DFT results

Formula	Space group	Case	Method	Remark	Result	observed
Mg3NF3	Pm-3m	+1.2% biaxial strain in the (111) plane	DFT (PBEsol)	-	V/N 11 Å³ per atom	unstrained Mg3NF3 (Pm-3m): volume = 10.71 Å³/atom (diffraction)
Ga2PAs	R-3m	on the lattice of Al2PAs	WC	-	mean density of states in a window of roughly ±0.2 eV centred on E_F 0.454 states/eV per atom; average electron speed at the Fermi level 8.487 10⁵ m/s	-
CdTe (cadmium telluride)	-	+3.6% biaxial strain in the (001) plane	r2SCAN meta-GGA	-	m_e* 0.08 m_e	unstrained CdTe (F-43m): electron mass = 0.11 m_e (298 K)
hafnium niobium nitride HfNbN	#129	-	PET-OMat-S (machine-learned potential)	without LO-TO splitting	top zone-centre optical mode 525 cm-1	-
A15 Mo₃Al	#223	at 6 GPa	r2SCAN meta-GGA	-	V/N 15 Å³ per atom	-
hcp zinc	-	-	DFT (PBEsol)	-	phonon-limited basal-plane resistivity at 300 K 5.951 uOhm cm; ρ_c (phonon-limited, 300 K) 7.314 uOhm cm; λ 0.472; electron mean free path at 300 K 15.41 nm	resistivity = 5.9 μΩ cm (hexagonal, single crystal, in the basal plane, 298 K), resistivity = 6.1 μΩ cm (single crystal, along c), electron–phonon coupling constant = 0.38 (by McMillan's formula, from measured Tc with mu* = 0.13)
Cr3Si-type Nb₃Sb	-	-3.6% uniaxial strain along [001]	DFT (PBEsol)	-	calculated density 9.422 g cm⁻³; mean nearest-neighbour (NN) spacing 2.654 Å; distance from niobium to the closest atom in its first coordination shell 2.524 Å; d_max from Nb to its first coordination shell 3.219 Å; strain averaged over the two transverse directions 0.975 %	unstrained Nb3Sb (β-W, Pm-3n): density = 9.126 g/cm³
ringwoodite (magnesium orthosilicate)	-	-	revPBE+D3(BJ)	-	m_e* 0.40 m_e	-
intermetallic NbW₃	#123	-	DFT (PBEsol)	without LO-TO splitting	top zone-centre optical mode 262 cm-1	-
ordered MoAs₀.₅P₀.₅	#187	-	r2SCAN meta-GGA	-	bulk resistivity × MFP, directional mean 11.60 10⁻¹⁶ Ω m²; ab-plane ρ × λ 13.28 10⁻¹⁶ Ω m²; ρλ product along [001] 9.248 10⁻¹⁶ Ω m²; Poisson's ratio from the Hill-averaged bulk and shear moduli 0.245; longitudinal sound speed in the polycrystalline material 6.892 km s⁻¹; polycrystalline shear wave velocity 4.003 km s⁻¹	-
Ca₂N (dicalcium nitride)	#166	at 2 GPa	DFT-LDA	-	V/N 21 Å³ per atom	Ca2N (R-3m) at ambient pressure: volume = 24.02 Å³/atom (298 K, diffraction)
cubic boron arsenide	-	-1.5% biaxial strain in the (001) plane	PBE+D4	-	V/N 13 Å³ per atom	unstrained BAs (F-43m): volume = 13.63 Å³/atom (diffraction)
rubidium yttrium sulfide RbYS₂	#166	-	DFT (PBEsol)	without LO-TO splitting	top zone-centre optical mode 269 cm-1	-
fluorite CdF2	Fm-3m	at 3 GPa	WC	-	V/N 13 Å³ per atom	CdF2 (Fm-3m) at ambient pressure: volume = 13.03 Å³/atom (diffraction)
In₂AlP₂As	#119	-	DFT (PBEsol)	-	directional harmonic mean hole mass ⟨1/m_h*⟩⁻¹ 0.158 m_e; Hill shear modulus 33.41 GPa; Hill-averaged Young's modulus 86.29 GPa; single-crystal elastic constant C11 122.4 GPa; single-crystal elastic constant C12 32.46 GPa	-
Pt (platinum)	-	at 10 GPa	r2SCAN meta-GGA	-	λ 0.604; electron mean free path at 300 K 6.016 nm	Pt (Fm-3m) at ambient pressure: electron–phonon coupling constant = 0.6 (empirical, from tunnelling, Tc and specific heat)
3C-silicon carbide	-	-	PBE+D3(BJ)	-	directional harmonic mean hole mass ⟨1/m_h*⟩⁻¹ 0.499 m_e	hole mass = 0.45 m_e (3C)
InTe	Fm-3m	-1% biaxial strain in the (111) plane	DFT (PBEsol)	-	V/N 29 Å³ per atom	unstrained InTe (Fm-3m): volume = 29.22 Å³/atom (diffraction)
intermetallic Ru₅Pt	#155	-	r2SCAN meta-GGA	-	minimum optical phonon frequency ω_min at the Γ point (imaginary modes negative) 132.8 cm-1	-
zirconium molybdenum carbide ZrMoC₂	#187	-	r2SCAN meta-GGA	-	calculated band gap 0.0 eV	-
tetragonal germanium dioxide	-	+1.5% biaxial strain in the (001) plane	DFT (PBEsol)	-	incompressibility 199 GPa	unstrained GeO2 (argutite, P42/mnm): bulk modulus = 258 GPa (isothermal)
Ag2InGa	P4/mmm	-	r2SCAN meta-GGA	-	ρλ product along [001] 9.126 10⁻¹⁶ Ω m²	-
titanium aluminum carbide Ti₃AlC	#221	-	DFT (PBEsol)	-	unit cell dimension a 4.141 Å; calculated density 4.269 g cm⁻³; mean nearest-neighbour (NN) spacing 2.242 Å	a = 4.156 Å (powder)
rock-salt thallium iodide	-	-	PET-OMAD-S (machine-learned potential)	-	Hill shear modulus 6.10 GPa; Hill-averaged Young's modulus 16.30 GPa; single-crystal elastic constant C11 43.93 GPa; single-crystal elastic constant C12 2.82 GPa; single-crystal elastic constant C44 1.83 GPa; Poisson's ratio from the Hill-averaged bulk and shear moduli 0.336	-
cubic lutetium dihydride	-	+2.25% biaxial strain in the (001) plane, other dimensions held	r2SCAN meta-GGA	without LO-TO splitting	top zone-centre optical mode 1177 cm-1	unstrained LuH2 (Fm-3m): highest zone-centre phonon = 1200 cm⁻¹ (powder, Raman spectroscopy)
ordered In₀.₂₅Ga₀.₇₅As	#115	-	DFT (PBEsol)	doubtful: the gap is so narrow that the bands may be crossed or inverted	calculated min. direct gap 0.085 eV	In0.25Ga0.75As (alloy, F-43m): band gap = 1.18 eV (film, strained on GaAs, optical measurement)
c-boron phosphide	-	-	PBEsol+D3(BJ)	-	calculated min. direct gap 3.407 eV	BP (F-43m): smallest direct gap = 4.25 eV (film, photo- and electroreflectance)
intermetallic TiMo₃	#65	-	r2SCAN meta-GGA	-	calculated band gap 0.0 eV	-
NaCl-type silver chloride	-	at 6 GPa	HSE06@PBE	-	calculated band gap 2.4 eV	AgCl (Fm-3m) at ambient pressure: band gap = 3.33 eV
LaSe (lanthanum monoselenide)	#225	on the lattice of LaSb	DFT (PBEsol)	-	single-crystal elastic constant C44 17.32 GPa; direction-averaged Drude plasma frequency 4.481 eV; bulk resistivity × MFP, directional mean 13.57 10⁻¹⁶ Ω m²; Poisson's ratio from the Hill-averaged bulk and shear moduli 0.172; longitudinal sound speed in the polycrystalline material 3.118 km s⁻¹; polycrystalline shear wave velocity 1.962 km s⁻¹	-
MgO (magnesium oxide)	-	at 3 GPa	HSE06@PBE	-	calculated band gap 6.7 eV	MgO (Fm-3m) at ambient pressure: band gap = 7.8 eV (direct)
sodium tin arsenide NaSnAs	#186	-	DFT (PBEsol)	-	V/N 27 Å³ per atom	-